First-principles data

- K2H6PbO6 (R-3): r2SCAN a-axis length 6.647 angstrom [expt.: a = 6.625, c = 12.998 Å (single crystal, single-crystal X-ray diffraction)]
- ordered In0.5Ga0.5Sn (P4/mmm), substitutional zinc impurity at the gallium site, 1/8 substitution: PBEsol (remark: doubtful: the cells may differ in a second way, such as a distortion that only some of them made, so their differences needn't come from the stated change) density of states N(E) averaged over approximately EF ± 0.4 eV 0.471 states/eV per atom